orthorhombic zinc metasilicate pyroxene by r2SCANh → formation energy -2.5 eV/atom; vs experiment: formation enthalpy -1232 kJ/mol (orthorhombic)
VWNi6 (Pmm2, orthorhombic) by DFT (r2SCAN) → formation energy -0.1 eV/atom
Sr2HfS4 (Pbam) by DFT (r2SCAN) → formation energy -2.2 eV/atom
MgVO3 (Cmcm, orthorhombic) by DFT (r2SCAN) → formation energy -2.8 eV/atom
NbW5 (Cmmm, orthorhombic) by rev-vdW-DF2 → formation energy 0.0 eV/atom
Hf3SnO8 (P2, monoclinic) by DFT (r2SCAN) → formation energy -3.3 eV/atom
LuBiO3 (R3c, rhombohedral) by DFT (r2SCAN) → formation energy -2.5 eV/atom
Zn2GeTe4 (I-4, tetragonal) by r2SCAN+rVV10 → formation energy -0.3 eV/atom
K2CuTaSe4 (Fddd, orthorhombic) by r2SCAN+rVV10 → formation energy -1.1 eV/atom
GdY3V4O16 (C222, orthorhombic) by r2SCAN+U → formation energy -3.2 eV/atom
Ti3Ag2 (I4/mmm, tetragonal) by DFT (r2SCAN) → formation energy 0.0 eV/atom
GaGeI (Cmcm, orthorhombic) by r2SCAN+rVV10 → formation energy -0.3 eV/atom
LiLuW2O8 (P2/c, monoclinic) by r2SCAN+rVV10 → formation energy -2.8 eV/atom
K2Ca2Si2O7 (P-31m, trigonal) by DFT (r2SCAN) → formation energy -3.0 eV/atom
pyrite-type lead dioxide by DFT (r2SCAN) → formation energy -0.9 eV/atom; vs experiment: PbO2 (tetragonal, P42/mnm): formation enthalpy -277.4 kJ/mol (298 K)
Y2ThNi (Pnma) by DFT (r2SCAN) → formation energy -0.2 eV/atom
CaNi5Si2 (Immm, orthorhombic) by DFT (r2SCAN) → formation energy -0.5 eV/atom
hexavanadium tridecaoxide (C2/m, monoclinic) by r2SCAN+U → formation energy -2.4 eV/atom; vs experiment: formation enthalpy -4456 kJ/mol (298 K)
LaPO4 (P21/c) by DFT (r2SCAN) → formation energy -3.3 eV/atom; vs experiment: formation enthalpy -1994 kJ/mol (powder, 298 K, oxide melt solution calorimetry)
Lu2ZrO5 (C2/m, monoclinic) by DFT (r2SCAN) → formation energy -3.7 eV/atom
CaInN (P4/nmm, tetragonal) by r2SCAN+rVV10 → formation energy -0.7 eV/atom
In2VO5 (Pnma) by DFT (r2SCAN) → formation energy -2.1 eV/atom
LaCu6Ag6 (Immm, orthorhombic) by DFT (PBEsol) → formation energy 0.0 eV/atom
CuIn5S8 (F-43m, cubic) by hybrid DFT (HSE06) → formation energy -0.7 eV/atom
Au2Al3 (P-3m1) by DFT (r2SCAN) → formation energy -0.4 eV/atom
FeSbS (P21/c, monoclinic) by DFT (r2SCAN) → formation energy -0.2 eV/atom
NdMoO4 (C2/c, monoclinic) by hybrid DFT (HSE06) → formation energy -2.7 eV/atom
Na5Sn2 (R-3m, rhombohedral) by rev-vdW-DF2 → formation energy -0.2 eV/atom
Nb2MoO8 (P1) by r2SCANh → formation energy -2.6 eV/atom
TaIBr4 (Pmmn, orthorhombic) by DFT (r2SCAN) → formation energy -0.9 eV/atom
Ti3OsB4 (Amm2) by DFT (r2SCAN) → formation energy -0.8 eV/atom
Mg4TeSe3 (R3m, rhombohedral) by r2SCAN+rVV10 → formation energy -1.3 eV/atom